DFT (LDA) gives a (100) film of Ag2Sn (about 7 Å thick) an electronic DOS in a window of about ±0.2 eV centered on the Fermi energy of 0.380 states/eV per atom.
GAM gives ScAsO4 in Cmcm (remark: doubtful) a direction-averaged hole mass mh (harmonic mean) of 3.066 m_0.
DFT-r2SCAN predicts that a neutral Vac_S center (site 2 of 2) in Zn7S2Te5 in R3m (42-site supercell) has a computed largest energy gap near the Fermi level of 0.655 eV and a computed energy of the lowest unoccupied state relative to the highest occupied state of 0.655 eV.
PET-OMat-S (machine-learned potential) gives BeHg4Se5 in I-4 an elastic tensor component C44 of 26.20 GPa and a Poisson's ratio (Hill) of 0.326.
HISS gives a Sn_Ti center in a sheet of HfZrTi2S8 (substitution level 1/6) an ionisation energy of 7.26 eV.
PBEsol+DMFT predicts that a Rh_Si center in D03 Mn3Si (doped with 25% rhodium) (remark: doubtful: the result may owe much to the strain of another method's geometry) has a largest screened d-shell local moment in the paramagnetic phase of 2.849 Bohr magnetons and an instantaneous d-shell moment (maximum over sites) of 3.178 Bohr magnetons.
PBEsol+DMFT gives a (0001)-oriented film of Ti2W3 (~9 Å slab cut parallel to {111} of the cubic parent structure, with Al occupying the outermost Ti sites) a largest screened d-shell local moment in the paramagnetic phase of 0.150 Bohr magnetons, an instantaneous d-shell moment (maximum over sites) of 1.601 Bohr magnetons and a mass enhancement m*/m of 1.044.
DFT-HSE06 gives the rock-salt GaTe(110) surface (6.1 Å thick layer) an electronic DOS in a window of about ±0.2 eV centered on the Fermi energy of 0.384 states/eV per atom.
DFT-r2SCAN gives the NiCu5(010) surface in Amm2 (3.8 Å thick layer) a mean distance to the closest neighbouring atom of 2.410 Å, a film thickness (nucleus to nucleus) of 2.421 Å and a minimum interatomic distance of 2.244 Å.
In experiments on BiTaO4 (Pnna), the volume is 13.72 Å³/atom (diffraction). DFT-r2SCAN predicts that BiTaO4 in Cm has an average volume per atom of 15.3 Å³ per atom.
SevenNet-l3i5 (machine-learned potential) predicts that an Ag_Pd center in SrPdIn4 in P2_1/m (substitution level 1/4) has an energy of substitution of 1.06 eV.
Experimentally, Mn (I-43m) has a volume of 12.21 Å³/atom (298 K, diffraction). MEAM (force field) gives Mn in P6_3/mmc an average volume per atom of 12.5 Å³ per atom.
DFT-PBEsol gives the Ru2Co2NiAl5(11-20) surface in R-3m (4.1 Å thick layer) an electronic DOS in a window of about ±0.2 eV centered on the Fermi energy of 1.032 states/eV per atom, a degree of spin polarisation around EF of -36.95 % and a maximum local spin moment of 1.139 Bohr magnetons.
DFT-HSE06 predicts that a Mo_V center in Ag3VSe4 in Pmn2_1 (substitution level 1/4) has a computed energy of the lowest unoccupied state relative to the highest occupied state of 0.499 eV, a total spin moment ms of the cell of 1 Bohr magnetons and a maximum local spin moment of 0.730 Bohr magnetons.
DFT-r2SCAN predicts that a Ti_Sc center in a sheet of ScOBr (substitution level 1/8) has a total spin moment ms of the cell of 1 Bohr magnetons and a maximum local spin moment of 0.746 Bohr magnetons.
PET-MAD-S 1.6 (machine-learned potential) predicts that the HfTiN2(10-10) surface in P-3m1 (3.6 Å thick layer) has a specific surface energy of 2.93 J/m2.